First-principles data

| Formula | Space group | System | Theory | Result | measured |
|---|---|---|---|---|---|
| ordered LiSn0.5Ge0.5S2 | Cm, monoclinic | neutral S vacancy defect (site 1 of 3), supercell size: 32 atoms | r²SCAN+SOC | computed widest gap near the Fermi level 1.973 eV; computed gap between filled and empty levels 1.973 eV | - |
| ordered W0.5Mo0.5SSe | Pmc2_1, orthorhombic | - | r²SCAN+rVV10 | computed smallest direct gap 1.494 eV | W0.5Mo0.5SSe (alloy, P63/mmc): optical gap = 1.74 eV (nanostructure, UV-Vis absorbance) |
| SrMgPdSi2 | I-4m2 | Pt substituting for Pd, 1 in 5 | DFT (PBEsol) | substitution energy -0.40 eV | - |
| ZrAg4 | I4/m, tetragonal | (1 1 0) facet, 18.5 Å thick | DFT (PBEsol) | work function 4.56 eV | - |